Simulation summary

- MnTi in #221: r2SCAN meta-GGA largest atomic moment 2.10 μB, magnetisation 0.39 T, size of the spin polarisation at Fermi level 73 %
- ULi3O4 in #139: GGA-PBE largest atomic moment 0.80 μB, magnetisation 0.00 T, lead of parallel spins over the best other order -2 meV per magnetic atom
- ScLu2Ge2 in #127: r2SCAN meta-GGA largest atomic moment 0.13 μB, magnetisation 0.05 T, size of the spin polarisation at Fermi level 6 %
- PbPd2Gd in #225: r2SCAN meta-GGA (remark: the magnetic order is undecided) largest atomic moment 7.07 μB, magnetisation 0.00 T, size of the spin polarisation at Fermi level 0.0 %, lead of parallel spins over the best other order -3 meV per magnetic atom
- Mo2FeMgO8 in #3: r2SCAN+U largest atomic moment 3.41 μB, magnetisation 0.00 T, lead of parallel spins over the best other order -2.8 meV per magnetic atom
- ThMnNi4 in P-6m2: r2SCAN meta-GGA largest atomic moment 3.40 μB, magnetisation 0.61 T, size of the spin polarisation at Fermi level 46 %, lead of parallel spins over the best other order 82.3 meV per magnetic atom
- CuFe2Mn2 in #129: r2SCAN meta-GGA largest atomic moment 3.65 μB, magnetisation 0.00 T, size of the spin polarisation at Fermi level 0.0 %, lead of parallel spins over the best other order -143 meV per magnetic atom
- RuIrZn2 in P4/mmm: r2SCAN meta-GGA largest atomic moment 1.47 μB, magnetisation 0.43 T, size of the spin polarisation at Fermi level 50 %, lead of parallel spins over the best other order 9.2 meV per magnetic atom
- Mn2MgO4 in #74: GGA-PBE largest atomic moment 3.59 μB, magnetisation 0.32 T, size of the spin polarisation at Fermi level 100 %, lead of parallel spins over the best other order -97 meV per magnetic atom [measured: Mn2MgO4 (phase not stated): saturation moment per atom = 0.029 μB (4.2 K, approximate)]
- MgO4 in #94: r2SCAN meta-GGA largest atomic moment 0.32 μB, magnetisation 0.00 T, lead of parallel spins over the best other order -4 meV per magnetic atom
- MnLiAs in #129: r2SCAN+rVV10 largest atomic moment 4.01 μB, magnetisation 0.00 T, lead of parallel spins over the best other order -435.5 meV per magnetic atom [measured: ordered moment = 3.72 μB (tetragonal, antiferromagnetic, for Mn, 1.6 K, neutron powder diffraction)]
- MnBeKF6 in #15: r2SCAN meta-GGA (remark: the magnetic order is undecided) largest atomic moment 3.17 μB, magnetisation 0.00 T, lead of parallel spins over the best other order -0.2 meV per magnetic atom
- CoSr3O5 in #147: r2SCAN meta-GGA largest atomic moment 2.92 μB, magnetisation 0.00 T, lead of parallel spins over the best other order -9 meV per magnetic atom
- Mn2TiK4Sb4 in #121: r2SCAN+rVV10 largest atomic moment 4.29 μB, magnetisation 0.00 T, lead of parallel spins over the best other order -21.1 meV per magnetic atom
- AlMnCaSrO5 in #8: r2SCAN+U+rVV10 largest atomic moment 3.23 μB, magnetisation 0.00 T, lead of parallel spins over the best other order -9 meV per magnetic atom
- VRh2Zn in Fm-3m: GGA-PBE largest atomic moment 0.54 μB, magnetisation 0.16 T, size of the spin polarisation at Fermi level 58 %, lead of parallel spins over the best other order 9 meV per magnetic atom
- GdCa2NaTe4 in #139: r2SCAN meta-GGA largest atomic moment 7.03 μB, magnetisation 0.00 T, lead of parallel spins over the best other order -5 meV per magnetic atom
- Fe4Ac3LaO12 in #229: r2SCAN+U largest atomic moment 3.89 μB, magnetisation 0.00 T, lead of parallel spins over the best other order -316 meV per magnetic atom
- Ru2VSi2 in #12: GGA-PBE largest atomic moment 1.47 μB, magnetisation 0.00 T, size of the spin polarisation at Fermi level 0.0 %, lead of parallel spins over the best other order -47 meV per magnetic atom
- GdLaO3 in #156: r2SCAN+rVV10 largest atomic moment 6.84 μB, magnetisation 0.00 T, lead of parallel spins over the best other order -1 meV per magnetic atom
- ReLiF5 in #2: r2SCAN meta-GGA largest atomic moment 0.84 μB, magnetisation 0.00 T, lead of parallel spins over the best other order -84 meV per magnetic atom
- MnBeCl4 in #82: r2SCAN+U+rVV10 largest atomic moment 4.36 μB, magnetisation 0.00 T, lead of parallel spins over the best other order -1 meV per magnetic atom
- Fe2Co2Sr5O11 in #139: r2SCAN+U largest atomic moment 3.73 μB, magnetisation 0.00 T, lead of parallel spins over the best other order -158 meV per magnetic atom
- KLiOs2O6 in P63/mmc: r2SCAN meta-GGA largest atomic moment 0.81 μB, magnetisation 0.00 T, lead of parallel spins over the best other order -101.3 meV per magnetic atom